Simulation summary

PET-MAD-S 1.6 (machine-learned potential) gives Cs3AuI2 (space group I4/mmm) (remark: without LO-TO splitting) a highest Γ-point phonon frequency of 72 1/cm.
OFR2 gives Ca2Rh2Hg (space group Immm, no. 71) a cell volume per atom of 21.1 Å^3/atom.
In the lab, MnAlGe (P4/nmm) shows a net moment of 0.567 μB/atom (extrapolated to 0 K, by magnetisation measurements, on a single crystal). HSE12 gives Cu2Sb-type MnAlGe (space group P4/nmm) (+1% biaxial strain in the (110) plane) a magnetic moment per atom of 1.26 μB per atom.
Experiment gives unstrained Au5Sn (R32) a band gap of 0 eV (a metal, no gap). HISS gives zeta′-Au5Sn ([0001] axis strained by +1.5%, remaining dimensions unchanged) a calculated band gap Eg of 0.00 eV.
rVV10 gives Ta2Mo2S7Se (space group P3m1, no. 156) a C33 of 55.34 GPa, a C44 of 16.22 GPa and an isotropic Poisson ratio (VRH) of 0.228.
PBEsol predicts that CdZn3SeTe3 (space group Pmm2, no. 25) (lattice fixed to that of MgZn3SeTe3) has a wavenumber of the lowest-lying optical phonon at the Brillouin zone centre (negative if imaginary) of 42.81 1/cm.
HSE06+D3 gives carbon disulfide (space group Cmce, no. 64) (pressure: 3 GPa) a calculated band gap Eg of 3.40 eV.
PBEsol predicts that CsRbLi2S2 (space group P4mm) has a cell volume per atom of 24.3 Å^3/atom.
PET-OMat-S (machine-learned potential) gives Ga4PNSb2 (space group Amm2, no. 38) a wavenumber of the lowest-lying optical phonon at the Brillouin zone centre (negative if imaginary) of 50.15 1/cm.
LDA gives Ge2SeTe (space group R3m) (+3% uniaxial strain along [1-100]) a wavenumber of the lowest-lying optical phonon at the Brillouin zone centre (negative if imaginary) of 57.26 1/cm.
r2SCAN predicts that LiScAlBiO6 (space group R3, no. 146) has a cell length a of 5.239 Å, a unit-cell edge length c of 13.84 Å, a theoretical density of 5.815 g/cm^3, an avg. NN distance rNN of 1.971 Å, a distance from aluminum to the closest atom in its first coordination shell of 1.913 Å and a maximum first-shell Al–neighbour separation r_max of 1.963 Å.
r2SCAN predicts that Na2CdSnBr6 (space group R3, no. 146) has a ΔEf of -1.37 eV atom⁻¹.
vdW-DF2 predicts that Be3Zn2Te5 (space group R3m, no. 160) has a calculated band gap Eg of 1.91 eV.
rev-vdW-DF2 predicts that lithium hydride (space group R3m, no. 160) ((0001) in-plane biaxial strain of -4.5%) has a calculated lowest direct bandgap of 3.447 eV.
rVV10 predicts that Nb2TiSnS8 (space group P-1, no. 2) has a wavenumber of the lowest-lying optical phonon at the Brillouin zone centre (negative if imaginary) of -65.80 1/cm.
HSE06+D3 predicts that Ga4Te3Se (space group P3m1) has a calculated band gap Eg of 1.10 eV.
PBEsol gives Rb2Ag2SeTe (space group P-6m2, no. 187) ((10-10) in-plane biaxial strain of -1%) a calculated band gap Eg of 0.00 eV.
HSE06 predicts that HfRuTi2N2 (space group Pm) has a DOS near EF (about ±0.2 eV) of 0.337 states/eV per atom.
r²SCAN+SOC gives NiAlGe (space group F-43m) a DOS near EF (about ±0.2 eV) of 0.332 states/eV per atom and a ⟨vF⟩ of 9.140 10⁵ m/s.
PBEsol+SOC predicts that Cu2IrZn (space group P4/mmm) has a DOS near EF (about ±0.2 eV) of 0.487 states/eV per atom.
PBEsol predicts that MgCdSe2 (space group R3m, no. 160) (remark: without LO-TO splitting) has a highest Γ-point phonon frequency of 304 1/cm.
r²SCAN+D3(BJ) predicts that InGaI6 (space group C2, no. 5) has a wavenumber of the lowest-lying optical phonon at the Brillouin zone centre (negative if imaginary) of 44.18 1/cm.
LDA gives Pb3SeTe2 (space group Immm, no. 71) ((001) in-plane biaxial strain of +1%) a ΔE vs. the undeformed cell of 1.977 meV per atom and an avg. in-plane stress (+ = tension) of 0.984 GPa.
PBEsol predicts that Cs2ThPbSeS3 (space group Pm, no. 6) has a VRH shear modulus G of 19.81 GPa, a Young's modulus (Voigt–Reuss–Hill average) of 50.53 GPa, an isotropic Poisson ratio (VRH) of 0.275, a polycrystalline longitudinal sound velocity of 3.339 km/s and a polycrystalline shear wave velocity of 1.860 km/s.